SrAs₂P (P1̄, no. 2) was studied in DFT-r2SCAN, where its bulk modulus B0 equals 45 GPa.

Within DFT-r2SCAN, HfCu₂ (P6/mmm, no. 191) is found to have a bulk modulus B0 of 141 GPa.

BiMn₂O₅ (Pbam, no. 55) was studied in DFT-r2SCAN, where its bulk modulus B0 equals 149 GPa. As measured, it has a bulk modulus of 138 GPa (synchrotron powder XRD in diamond anvil cell).

Within r²SCAN+rVV10, HgAsO3 (P-31m) is found to have a bulk modulus B0 of 107 GPa.